Computed values

Formula  Symmetry  Case  Method  Remark  Calculated band gap [eV]  lab value
LiMg  P-6m2  -0.75% biaxial strain in the (10-10) plane  GGA-PBEsol  -  0.0  -
NiAs-type ferrous telluride  -  +0.5% [0001] uniaxial strain  r²SCAN  -  0.0  -
Pd3AuInSn  P3m1  -  LAK  -  0.0  -
rhombohedral Zr₃Ge₃N₈  R3, no. 146  in the Zr₃Si₃N₈ lattice  DFT-LDA  -  2.4  -
rhombohedral YSc₂GaN₄  R3m, no. 160  R3m chemical order, 20% hetero-pairs  SCAN  -  0.9  -
rhombohedral trinickel disulphide  -  -  GGA-PBE  -  0.0  band gap = 0 eV (a metal, no gap)
monoclinic Ge₂Sb₂S₂Te₃  Cm, no. 8  under 6 GPa  PBE0@PBE  doubtful: the step to a band edge, which was taken from another method's bands, may not hold here  0.8  -
CdSnO3  C2/m  -3% biaxial strain in the (001) plane  HSE06@PBE  -  2.1  unstrained CdSnO3 (Pnma): optical gap = 3.0 eV (at an unstated temperature)